Computed values

C4HN5 (space group P21/c) ((010) plane strained biaxially by +2.4%) was studied in DD-r²SCANH, where its calculated band gap E_g equals 7.06 eV. Within vdW-DF-cx, Hf2TaW6 (space group C2/m) (remark: doubtful: it includes the strain energy of another functional's geometry) is found to have a ΔE_f of 0.02 eV/atom. LaCr2Si2 (space group I4/mmm) (+1.6% uniaxial strain along [110]) was studied in PBEsol, where its cell parameter a equals 4.047 angstrom, its unit-cell edge length c equals 10.61 angstrom, its density ρ equals 5.715 g/cm³, its ⟨d_NN⟩ equals 2.580 angstrom, its minimum distance from La to its nearest neighbors equals 3.110 angstrom and its distance from lanthanum to the furthest atom in its first coordination sphere equals 3.337 angstrom. Co7Pd (space group P-6m2) was studied in PBEsol, where its total magnetic moment per atom equals 1.46 μB/atom. Within optB88-vdW, 2H-TaS2 (space group P63/mmc) is found to have a ΔE_f of -1.33 eV/atom. Measurements on it find a formation enthalpy of -354 kJ/mol (powder, Kubaschewski's thermochemical tables). YSb2 (space group P4/nmm) (in the USb2 lattice) was studied in PBEsol, where its ⟨d_NN⟩ equals 3.054 angstrom and its mean Y-site bond distance (CN = 9) equals 3.128 angstrom. BaTiS4 (space group C2/c) ((100) plane strained biaxially by +1%) was studied in r2SCAN, where its calculated direct gap E_g,dir equals 1.731 eV. CrFe3 (space group R-3m) was studied in MACE-MPA-0 (machine-learned potential), where its elastic stiffness c44 equals 72.02 GPa, its isotropic Poisson ratio (VRH) equals 0.282, its polycrystalline P-wave velocity equals 5.922 km s⁻¹, its shear sound speed (polycrystalline) equals 3.263 km s⁻¹ and its elastic Debye temperature θ_D equals 477.4 K. YAl2BN4 (space group P2/m) was studied in HSE06, where its V/N equals 9.6 A^3/atom. Within PBEsol, Ba3FeTa2O9 (space group P-3m1) (+3% biaxial strain in the (0001) plane, other dimensions held) is found to have a total magnetic moment per atom of 0.27 μB/atom. weberite-type Gd3NbO7 (space group C2221) (external pressure of 5 GPa) was studied in PBEsol, where its distance from gadolinium to the furthest atom in its first coordination sphere equals 2.427 angstrom and its ΔV/V_0 equals -3.481 %. Co4AgRu5 (space group P4/mmm) (+1% axial strain in the [100] direction) was studied in r2SCAN (remark: doubtful), where its elastic strain energy equals 0.910 meV per atom and its stress along the uniaxial loading direction (positive for tension) equals 1.922 GPa.